First-principles data

crystal	symmetry	case	functional	remark	atomic volume [A^3/atom]	experiment
Mo3Co3Cu	R3m	at 4 GPa	r2SCAN	doubtful	13.1	-
ordered BeHgSe1.5Te0.5	Cm	-	PBEsol	-	23.9	-
PuRu	Pm-3m	-	PET-OMat-S (machine-learned potential)	-	19.2	volume = 19.03 Å³/atom (diffraction)
C8H28F10N4O2Ti2	P2_1/c	-	PBEsol	not the ground state	8.5	volume = 8.26 Å³/atom (293 K, diffraction)
BaScB2O6	R-3	-2% uniaxial strain along [1-100]	PBEsol	-	12.8	-
ordered NiMoSi1.5Ge0.5	P4mm	-	HSE06	-	12.9	-
Pd5AuIn4	P4/mmm	+1% biaxial strain in the (100) plane	PBEsol	-	16.9	-
C40 TaSi2	P6422	-0.75% biaxial strain in the (0001) plane	r2SCAN	-	14.3	unstrained TaSi2 (P6422): volume = 14.47 Å³/atom (diffraction)